With MACE-MPA-0 (machine-learned potential), we obtain for Zn2ZrTiO6 (space group R-3) (R-3 order with 0% unlike pairs) an enthalpy of formation of -2.6 eV per atom.

Calculations on AuNiIn (space group P63/mmc) with SevenNet-l3i5 (machine-learned potential) yield an enthalpy of formation of -0.1 eV per atom.

Calculations on GaFe₃Mo₃Ge (space group Pm) with PBEsol (remark: doubtful: it includes the strain energy of another functional's geometry) yield an enthalpy of formation of 0.0 eV per atom.

Calculations on HgZnS2 (space group P3m1) with PBE (remark: doubtful: it includes the strain energy of another functional's geometry) yield an enthalpy of formation of -0.4 eV per atom.

With PBE, we obtain for SiIn (space group Fm3̄m) an enthalpy of formation of 0.4 eV per atom.

With PBE, we obtain for GeSi₇ (space group Pm) an enthalpy of formation of 0.0 eV per atom.

With PBEsol, we obtain for TiTa (space group Pm-3m) an enthalpy of formation of 0.1 eV per atom.

With PET-OMat-S (machine-learned potential), we obtain for B₃N₂Sb (space group C2/m) (remark: doubtful: it includes the strain energy of another functional's geometry) an enthalpy of formation of -0.3 eV per atom.

With RPBE, we obtain for wurtzite gallium mononitride an enthalpy of formation of -0.5 eV per atom. As measured, it has a formation enthalpy of -100 kJ/mol, or -0.54 eV/atom.

Calculations on CuCoSbAs (space group P3m1) with WC (remark: doubtful: it includes the strain energy of another functional's geometry) yield an enthalpy of formation of -0.1 eV per atom.

With SevenNet-0 (machine-learned potential), we obtain for HfSnSi₂O₈ (space group C2) an enthalpy of formation of -2.6 eV per atom.

Calculations on GaB₂N₂Sb (space group P3m1) with PET-OMAD-S (machine-learned potential) yield an enthalpy of formation of 0.1 eV per atom.

Calculations on AgAlAs2P2 (space group C2) with r²SCAN (remark: doubtful: it includes the strain energy of another functional's geometry) yield an enthalpy of formation of -0.1 eV per atom.

With PET-MAD-S 1.6 (machine-learned potential), we obtain for MoC₂ (space group P6₂22) an enthalpy of formation of 1.2 eV per atom.

With PBE, we obtain for CdInAlO4 (space group R3m) an enthalpy of formation of -1.9 eV per atom.

Calculations on Nb₄TaN₅ (space group P6̄m2) with PBE yield an enthalpy of formation of -1.2 eV per atom.